First-principles data

| Crystal | Space group | System | lab value | Theory | Remark | Result |
|---|---|---|---|---|---|---|
| In3AlGa2N6 | P31m, #157 | - | - | DFT-LDA | - | calculated maximum gap around the Fermi energy 0.695 eV; calculated HOMO-LUMO energy gap ΔEHL 0.695 eV |
| SiSn | Imm2 | neutral Sn-on-Si antisite (site 2 of 3), 30-atom cell, Sn-rich | - | DFT-LDA | - | E_f 0.1 eV |
| Zr2CoNiIn | Cmmm | - | - | DFT (PBEsol) | - | cell parameter a 10.07 Å; b lattice parameter 10.16 Å; lattice parameter c 3.239 Å; theoretical density 8.315 g/cc; mean NN distance 2.626 Å; average bond length from Ni to its 9 closest atoms 2.704 Å |
| (010) ordered Sn0.5Ge0.5O2 surface | P2_1/c, #14 | 5.0 Å film | - | DFT (PBE) | - | valence band maximum below the vacuum level 7.6 eV |
| WMo3Se8 | Pmm2 | neutral W-on-Mo antisite (site 1 of 3), 24-atom cell | - | GFN1-xTB (tight binding) | - | calculated maximum gap around the Fermi energy 1.182 eV; calculated HOMO-LUMO energy gap ΔEHL 1.182 eV |
| (110) alpha-cesium chloride surface | - | 11.2 Å film | - | RPBE | doubtful: it includes the strain energy of another functional's geometry | surface energy per unit area 0.1 J m⁻² |
| BaTiO3 (barium titanate) | Amm2, #38 | neutral vacancy on the Ti sublattice (V_Ti), 30-atom cell, from the pure elements | - | DFT (PBE) | - | E_f 13.9 eV |
| Zn2HfSnO6 | P21/c | (010) surface, 10.7 Å film | - | DFT-LDA | - | electron affinity (EA) 4.6 eV |
| SnPbSi6C4Ge4 | Pm, #6 | - | - | PET-MAD-S 1.6 (machine-learned potential) | - | Debye temperature from elastic wave velocities 423.8 K |
| In2AlN3 | Cmc21 | neutral Al vacancy, 24-atom cell | - | DFT (PBE) | - | mean outward relaxation of the nearest neighbours around the defect 0.306 Å; largest displacement of a host atom 0.332 Å |
| Sr2ZrTiO6 | I4/m | (100) surface, 5.6 Å film | - | DFT (PBEsol) | - | electron affinity (EA) 1.9 eV |
| Ta2O5 | Pmmn | (010) surface, 13.0 Å film | - | DFT (PBEsol) | - | valence band maximum below the vacuum level 5.6 eV |
| MnSb | - | (11-20) film, about 8 Å thick, with Pt for the outermost Mn | - | DFT (PBEsol) | - | mean NN distance 2.647 Å; vertical distance between the top and bottom atoms 6.345 Å; separation between a replacement atom and the closest atom in the rest of the thin film 2.627 Å |
| ordered WSe1.5S0.5 | Cm, #8 | 2D slab, 1 layer | - | DFT-LDA | - | electron band mass 0.36 mₑ |
| Pt2SSe2Te | P3m1, #156 | 2D slab, 3 layers | - | MS2 | - | DOS within ~0.2 eV of EF 0.211 states/eV per atom |
| Hg3Li | P6_3/mmc, #194 | neutral vacancy on the Hg sublattice (V_Hg), 24-atom cell | - | DFT (PBE) | - | DOS within ~0.4 eV of EF 0.320 states/eV per atom |
| MgCd3Zn4O8 | P3m1 | neutral O vacancy (site 7 of 8), 48-atom cell | - | DFT (PBE) | - | mean outward relaxation of the nearest neighbours around the defect -0.022 Å; largest displacement of a host atom 0.437 Å |
| (10-11) ilmenite sodium antimonate surface | R-3, #148 | 4.5 Å film | - | DFT (r2SCAN) | - | electron affinity (EA) 3.9 eV |
| rock-salt BaS | Fm-3m | neutral S vacancy, 32-atom cell | - | DFT (PBEsol) | doubtful: the moment doesn't fit the electron count, so bands are partly filled on this k-mesh | total spin magnetic moment of the cell 0.750 μB; highest spin moment of any atom 0.015 μB |
| SrAl4 | I4/mmm, #139 | - | a = 4.45, c = 11.187 Å (single crystal, single-crystal X-ray diffraction), density 2.948 g/cm³ (X-ray density) | DFT (r2SCAN) | - | cell parameter a 4.440 Å; lattice parameter c 11.23 Å; theoretical density 2.934 g/cc; mean NN distance 2.799 Å; shortest interatomic distance 2.617 Å |
| rucklidgeite (PbBi2Te4) | R-3m, #166 | - | band gap 0.23 eV (an indirect gap, at 17 K, by angle-resolved photoemission, on a single crystal) | hybrid DFT (HSE06) | - | calculated electronic band gap 0.8 eV |
| W2ReMoO8 | - | 2D slab | - | rev-vdW-DF2 | - | calculated electronic band gap 0.0 eV |
| SiO2 | Pna21 | - | SiO2 (P3221): volume 12.56 Å³/atom (298 K, diffraction) | non-SCC DFTB (tight binding) | - | volume 14 Å³/atom |
| Al4InAs3Sb2 | Cm, #8 | - | - | PBEsol+D3(BJ) | - | electron band mass 0.36 mₑ |
| TiVCu3In3 | P4mm, #99 | neutral vacancy on the Ti sublattice (v_Ti), 32-atom cell | - | DFT (PBEsol) | doubtful | mean outward relaxation of the nearest neighbours around the defect -0.068 Å; largest displacement of a host atom 0.282 Å |
| (010) CrMnAs2 surface | Pmc2_1, #26 | 18.2 Å film | - | DFT (PBEsol) | - | mean NN distance 2.351 Å; z_max − z_min of the slab's atomic positions 17.22 Å; shortest interatomic distance 2.309 Å |
| (010) Hf2TiMoC4 surface | C2/m, #12 | 4.7 Å film | - | DFT (PBE) | doubtful: it includes the strain energy of another functional's geometry | surface energy per unit area 3.3 J m⁻² |
| Cs2O (cesium oxide) | R-3m, #166 | (11-20) surface plane, 10.7 Å film | - | DFT (r2SCAN) | doubtful: it includes the strain energy of another functional's geometry | surface energy per unit area 0.2 J m⁻² |
| SnGe2SeTe2 | Cm | - | - | MACE-MPA-0 (machine-learned potential) | - | lowest zone-center optical phonon frequency (negative if imaginary) 58.82 1/cm |
| Hf2Sn2SeS7 | P1 | - | - | MACE-MPA-0 (machine-learned potential) | - | volume 21 Å³/atom |
| Ti6CN5 | C2/m, #12 | - | - | PET-MAD-S 1.6 (machine-learned potential) | - | formation energy per atom -1.9 eV per atom |
| MoGeSi | I4mm | Ta substituting for Mo, 1 in 9 | - | DFT (PBEsol) | - | cell parameter a 3.252 Å; lattice parameter c 8.045 Å; average distance from the impurity site to the 10 nearest atoms 2.676 Å; per-atom volume change ΔV/V0 0.885 % |